potassium thallium indium fluoride (KTl2InF4) (Pm) / r²SCAN / theoretical band gap 2.47 eV
MoCoRh5Pb (Pmmm), on the lattice of MoCoRh5Ga / HSE / theoretical band gap 0.00 eV
magnesium niobium oxide (Mg3Nb2O8) (C2/m), -4.5% [001] uniaxial strain / HISS / theoretical band gap 6.91 eV
Pd3TeSe5 (R3) / SOGGA / theoretical band gap 0.00 eV
intermetallic YCuSn (P63mc) / HISS+SOC / theoretical band gap 0.00 eV
TiMo3C2N2 (P-3m1) / HSE / theoretical band gap 0.00 eV
lanthanum platinum aluminum germanide (LaPtAl4Ge2) (R-3m) / HSE / theoretical band gap 0.00 eV
tin fluoride (SnF3) (Fm-3m) / rSCAN / theoretical band gap 3.38 eV
indium gallium aluminum phosphide (In2GaAl2P5) (I-4m2), shear strain of +0.75% between the [110] and [001] directions / RS-DDH / theoretical band gap 2.19 eV
SiMoO5 (C2/c) / SCAN+rVV10 / theoretical band gap 2.12 eV
GaBP2 (P-4m2), +1% [001] uniaxial strain / optPBE-vdW / theoretical band gap 0.44 eV
ZnHgSTe (I212121), -0.75% [001] uniaxial strain / HSE / theoretical band gap 1.21 eV
wurtzite AlAs (P63mc) / LAK / theoretical band gap 2.38 eV [experimental value: AlAs (phase not stated): band gap = 2.24 eV (4 K)]
intermetallic RhPt3 (P4/mmm) / r2SCAN+D3(BJ)-ATM / theoretical band gap 0.00 eV
lithium vanadium oxide (Li3VO4) (I-42m) / AM05 / theoretical band gap 4.03 eV [experimental value: Li3VO4 (Pmn21): optical gap = 3.87 eV (single crystal, UV-visible transmission edge)]
L12 SnPt3, -2% (001) biaxial strain / WC / theoretical band gap 0.00 eV
mercury zinc selenide (HgZn3Se4) (P3m1) / DD-RSH-CAM / theoretical band gap 1.59 eV
platinum selenide (PtSe2) (R-3m), at 1 gigapascals / v2-sregTM / theoretical band gap 0.18 eV [experimental value: PtSe2 (1T, P-3m1): band gap = 0.62 eV (film, bilayer, scanning tunneling spectroscopy)]
MoTaSe2Te2 (P3m1), -1.6% (0001) biaxial strain / LDA / theoretical band gap 0.00 eV
GaAuSe2O8 (C2/m) / LDA / theoretical band gap 0.89 eV
SrAlGaB2O7 (R3), -3% biaxial strain in the (0001) plane / HSE / theoretical band gap 6.10 eV
magnesium aluminum indium selenide (MgAlInSe4) (Imma) / HSE / theoretical band gap 1.89 eV
lanthanum zirconium arsenide (LaZrAs2) (R-3m) / HSE / theoretical band gap 0.00 eV
intermetallic TiNi (Pmma), with the lattice vectors of TiPd / HISS / theoretical band gap 0.00 eV [experimental value: unstrained TiNi (phase not stated): band gap = 0 eV (metallic, no gap)]
sodium yttrium silver selenide (NaY2AgSe4) (P2/m), at 1 gigapascals / WC / theoretical band gap 1.47 eV
In4Se2S (R-3m), at 1.5 gigapascals / r2SCAN+D3(BJ) / theoretical band gap 0.00 eV
intermetallic MnPtNi4 (Cmmm), +1.5% [100] uniaxial strain / HSE / theoretical band gap 0.00 eV
silver sulfide (Ag2S) (C2/m) / r2SCAN+D3(BJ) / theoretical band gap 0.00 eV [experimental value: Ag2S (α, monoclinic): band gap = 1.0 eV (298 K, approximate value)]
intermetallic Nb3Pd (Cmmm) / LDA / theoretical band gap 0.00 eV
intermetallic YCu4Ag (F-43m), with the lattice vectors of YPd4Ag / HISS / theoretical band gap 0.00 eV
RhPSe (P213) / PBEsol+DMFT / theoretical band gap 1.43 eV
lead tin sulfide (PbSnS2) (C2/m) / optB88-vdW / theoretical band gap 0.00 eV [experimental value: PbSnS2 (Pnma): optical gap = 1.05 eV]